We ran MACE-MPA-0 (machine-learned potential) on V_Y^{0} (8-fold site) in Y5Ru4Ga [P4/mmm, tetragonal] (supercell size: 40 atoms, reference: pure elements) and found that its formation enthalpy is 4.8 eV.
We ran DFT-r2SCAN on MgPt2Pd8 [P-1, triclinic] and found that its electronic density of states near the Fermi level (within about 0.4 eV) is 1.227 states/eV per atom.
We ran CAM-B3LYP on Sb substituting for P (next to 4 In) in In7AlP2As6 [Pmm2] (1 in 4) and found that its calculated largest energy gap near the Fermi level is 3.043 eV and its calculated gap between the highest occupied and lowest unoccupied levels is 3.043 eV.
When Ir_Co (site 1 of 2) in YCo3O6 [C2/m, monoclinic] (1 in every 9 substituted) is calculated with HSEsol, the calculated largest energy gap near the Fermi level is 2.852 eV and the calculated gap between the highest occupied and lowest unoccupied levels is 2.852 eV.
When CaZn2AlSn [F222] is calculated with DFT-r2SCAN, the mass per unit volume is 5.064 g/cm^3, the ⟨dNN⟩ is 2.690 Å, the average nearest-neighbor distance around Al (CN = 8) is 2.853 Å and the average nearest-neighbor distance around Sn (CN = 8) is 2.853 Å.
We ran DFT-r2SCAN on Fe substituting for Zn (site 1 of 3) in Hg2Zn3Se3Te2 [Cm] (1 in 9) and found that its total magnetization of the cell is 4 μB and its maximum site-projected spin moment is 3.374 μB.
We ran HISS on the (010) surface of CaO2 [C2/c] (8.9 Å film) and found that its electron affinity χ is 1.0 eV.
We ran DFT-r2SCAN on a (100) slab of YCo2Ga2 [I4/mmm, tetragonal] (t_film = 8.0 Å) and found that its surface formation energy is 1.9 J/m2.
When Se_Ga^{0} (site 6 of 7) in Ga7AlTe4Se4 [P3m1, trigonal] (48-atom host supercell) is calculated with N12, the total magnetization of the cell is 0.962 μB and the maximum site-projected spin moment is 0.155 μB.
When the (100) surface of Pd8Cu2In [C2/m] (13.2 Å film) is calculated with SOGGA (remark: doubtful), the electronic density of states near the Fermi level (within about 0.2 eV) is 0.980 states/eV per atom.
We ran HSEsol on Pb_Ga (4-fold site) in BaGa4 [I4/mmm, tetragonal] (1 in every 20 substituted) and found that its electronic density of states near the Fermi level (within about 0.4 eV) is 0.204 states/eV per atom.
When USb2O6 [C2/m, monoclinic] is calculated with r2SCAN+D4, the volume is 15 A^3/atom. Measurements on it find a volume of 14.96 Å³/atom (diffraction).
We ran DFT-PBEsol on As_Te (next to 1 Cd, 2 Mg and 1 Zn) in MgCdZn2Te4 [Pm, monoclinic] (6.25% As-doped) and found that its calculated largest energy gap near the Fermi level is 0.989 eV and its calculated gap between the highest occupied and lowest unoccupied levels is 0.000 eV.
We ran SOGGA on a (101) slab of Sc2Sb [P4/nmm, tetragonal] (t_film = 11.0 Å) (remark: doubtful: it includes the strain energy of another functional's geometry) and found that its surface formation energy is 1.6 J/m2.
When N substituting for O (site 1 of 2) in Sr3IrO6 [R-3] (1 in 24) is calculated with DFT-HSE06 (remark: not the ground state), the calculated largest energy gap near the Fermi level is 1.649 eV, the calculated gap between the highest occupied and lowest unoccupied levels is 1.649 eV, the total magnetization of the cell is 9 μB and the maximum site-projected spin moment is 1.480 μB.
When a (10-10) slab of Sc4RhPd2Ga [R-3m, rhombohedral] (t_film = 6.7 Å) is calculated with DFT-HSE06, the calculated Eg is 0.0 eV.
We ran HSE12s on a (100) slab of TiW3N4 [Imm2, orthorhombic] (t_film = 4.3 Å) and found that its calculated Eg is 0.0 eV.
We ran DFT-PBEsol on Ti_Ru^{0} (site 2 of 3) in Ti3Ta2NbRu6 [I4mm, tetragonal] (supercell size: 24 atoms, reference: pure elements) and found that its formation enthalpy is -0.1 eV.
We ran DFT-r2SCAN on As_S (site 2 of 3) in a sheet of WMoS3Se (8.33% As-doped) and found that its calculated largest energy gap near the Fermi level is 1.564 eV and its calculated gap between the highest occupied and lowest unoccupied levels is 0.000 eV.
We ran MS-PBEl on Pb substituting for In (6-fold site) in Pd2In3 [P-3m1] (1 in 18) (remark: doubtful: it includes the strain energy of another functional's geometry) and found that its substitutional energy is 0.9 eV.
We ran r2SCAN-L on a neutral Ga-on-B antisite (site 2 of 3) in Ga3AlB4N8 [Cm] (32-atom cell, from the pure elements) (remark: doubtful: it includes the strain energy of another functional's geometry) and found that its formation enthalpy is 1.8 eV.
When V_Ti^{0} (site 3 of 3) in ordered Zr0.25Ti0.75Fe [P4/mmm, tetragonal] (supercell size: 32 atoms, reference: pure elements) is calculated with DFT-r2SCAN, the formation enthalpy is 4.6 eV.
We ran DFT-PBEsol on Mn2Ga2Sn [P-3m1, trigonal] and found that its volume is 16 A^3/atom.
When BSi2P [I-42d, tetragonal] is calculated with DFT (LDA), the calculated Eg is 0.3 eV.